* Al1 Bi1 Ga1 Sb1 in Pmm2: SevenNet-0 (machine-learned potential) volume per atom 31.8 Å³/atom
* Bi2O2Se in I4/mmm, -0.75% uniaxial strain along [001]: PET-OMat-S (machine-learned potential) volume per atom 18.9 Å³/atom [experiment: unstrained Bi2O2Se (I4/mmm): volume = 18.49 Å³/atom (diffraction)]
* Mg3 Te4 Zn1 in Cmmm: GGA-PBEsol volume per atom 25.3 Å³/atom
* Ge2 O6 Ti1 Zr1 in Pmm2: LDA volume per atom 12.6 Å³/atom
* A7 antimony: r²SCAN volume per atom 31.6 Å³/atom [experiment: volume = 30.21 Å³/atom (299 K, diffraction)]
* Cd2HgS3 in Imm2, -2.25% biaxial strain in the (001) plane: Stillinger-Weber (force field) volume per atom 24.3 Å³/atom
* Ge7Sn in P3m1, +2% biaxial strain in the (0001) plane: GGA-PBEsol volume per atom 25.1 Å³/atom
* rock-salt VN in Fm-3m: GGA-PBE volume per atom 8.7 Å³/atom [experiment: volume = 8.79 Å³/atom (diffraction)]
* Ag2GeTe3 in Cc: GGA-PBEsol volume per atom 30.2 Å³/atom
* cadmium oxide (CdO) in P4/nmm: rVV10 (remark: doubtful) volume per atom 14.7 Å³/atom [experiment: CdO (Fm-3m): volume = 12.94 Å³/atom (diffraction)]
* In1 N2 Sc1 in R-3m, (0001)-plane biaxial strain: -0.5%: GGA-PBE volume per atom 12.2 Å³/atom
* S5 Ta1 V1 in I4mm, 4.5 GPa: GGA-PBEsol volume per atom 28.3 Å³/atom
* Fe2CoNi in R-3m: PET-OMat-S (machine-learned potential) volume per atom 11.2 Å³/atom
* potassium hexabromoselenate (K2SeBr6) in Fm-3m, uniaxial [111] strain of -1%: MACE-MPA-0+D3(BJ) (machine-learned potential) volume per atom 32.0 Å³/atom [experiment: unstrained K2SeBr6 (Fm-3m): volume = 30.91 Å³/atom (diffraction)]
* Al2 C4 Ta3 Ti3 in P-3m1, (0001)-plane biaxial strain: +1.2%: GGA-PBE volume per atom 13.3 Å³/atom
* hexagonal Laves phase NbFe2: MEAM (force field) volume per atom 13.6 Å³/atom